DFT results

NiAl2 (P-3m1) (-1.6% uniaxial strain along [0001]) was studied in PET-MAD-S 1.6 (machine-learned potential), where its lowest optical phonon at the zone centre (negative if imaginary) equals 194.0 cm⁻¹.
monoclinic tungstia (P2_1/c, #14) (-1% [010] uniaxial strain) was studied in PBEsol, where its lattice constant a equals 7.586 Å, its lattice constant b equals 7.423 Å, its lattice constant c equals 7.718 Å, its density equals 7.087 g/cm³, its mean distance to the nearest neighbour equals 1.811 Å and its shortest distance from W to its first shell of neighbours equals 1.786 Å. When WO3 (monoclinic, P21/c) is measured, a = 7.297, b = 7.528, c = 7.68 Å (powder, P21/n setting, XRD Rietveld refinement, on the paper's own axes). When unstrained WO3 (P21/c) is measured, the density is 7.1369 g/cm³ (specific gravity).
CoPtSi4 (I41/amd) was studied in MACE-MPA-0 (machine-learned potential), where its elastic constant C44 equals 45.27 GPa.
ordered Ga0.5Al0.5As0.25Sb0.75 (R3m, #160) ((0001) in-plane biaxial strain of -1.5%) was studied in PBEsol, where its lattice constant a equals 4.206 Å, its lattice constant c equals 42.12 Å, its density equals 4.890 g/cm³, its mean distance to the nearest neighbour equals 2.565 Å, its shortest distance from As to its first shell of neighbours equals 2.461 Å and its longest distance from As to its first shell of neighbours equals 2.537 Å.